Calculated properties

As measured, CrGeTe3 (R-3) has a volume of 27.36 Å³/atom (270 K, diffraction). Calculations on chromium germanium telluride (CrGeTe3) [R-3] with r2SCAN+rVV10 yield a mean atomic volume of 28.3 Å³/atom.
Calculations on NiPtGeO5 [Pnnm] with r2SCAN+U yield a mean atomic volume of 13.0 Å³/atom.
With r2SCAN+U, we obtain for TaV2O6 [Pc] a mean atomic volume of 10.7 Å³/atom.
With DFT (r2SCAN), we obtain for FeAl2 [Fd-3m] a mean atomic volume of 13.6 Å³/atom.
With DFT (r2SCAN), we obtain for Hf3Zn2 [I4/mmm] a mean atomic volume of 18.8 Å³/atom.
With DFT (r2SCAN), we obtain for Au4MoO4 [P21/c] a mean atomic volume of 14.6 Å³/atom.
With DFT (r2SCAN), we obtain for TiIn2C [P4/mmm] a mean atomic volume of 22.4 Å³/atom.
With r2SCAN+rVV10, we obtain for AgNiPS4 [Pna21] a mean atomic volume of 19.5 Å³/atom.
With DFT (r2SCAN), we obtain for FeNiSi [Pnma] a mean atomic volume of 11.4 Å³/atom.
Calculations on Mg3Au2Al5 [P-1] with DFT (r2SCAN) yield a mean atomic volume of 18.4 Å³/atom.
Calculations on SnMoO3 [P21/c] with r2SCAN+rVV10 yield a mean atomic volume of 14.0 Å³/atom.
With DFT (r2SCAN), we obtain for Ta3CoB4 [Pnma] a mean atomic volume of 10.4 Å³/atom.
Calculations on Cu2Ta2Se5 [P-3m1] with r2SCAN+rVV10 yield a mean atomic volume of 20.0 Å³/atom.
Calculations on VPd2Au [I4/mmm] with DFT (LDA) yield a mean atomic volume of 14.3 Å³/atom.
With r2SCAN+U, we obtain for La5Cr5O14 [C2/c] a mean atomic volume of 12.2 Å³/atom.
Calculations on MnBe4Al [P-6m2] with DFT (r2SCAN) yield a mean atomic volume of 9.5 Å³/atom.
With DFT (r2SCAN), we obtain for GdZrO4 [P-1] a mean atomic volume of 13.8 Å³/atom.
With r2SCAN+rVV10, we obtain for ordered Hg0.5Zn0.5As2 [F222] a mean atomic volume of 23.2 Å³/atom.
Calculations on Er6CoBr10 [P-1] with r2SCAN+rVV10 yield a mean atomic volume of 29.2 Å³/atom.
Calculations on Nb4Mn5Ge3 [C2/m] with DFT (r2SCAN) yield a mean atomic volume of 14.7 Å³/atom.
Calculations on Fe7B3 [P63mc] with DFT-PBEsol yield a mean atomic volume of 9.0 Å³/atom.
With DFT (r2SCAN), we obtain for SrTa3O4 [C2/m] a mean atomic volume of 14.4 Å³/atom.
With DFT (r2SCAN), we obtain for Ba4CuN3 [P-1] a mean atomic volume of 27.2 Å³/atom.
Calculations on Er2Al3N5 [Pmn21] with DFT (r2SCAN) yield a mean atomic volume of 11.6 Å³/atom.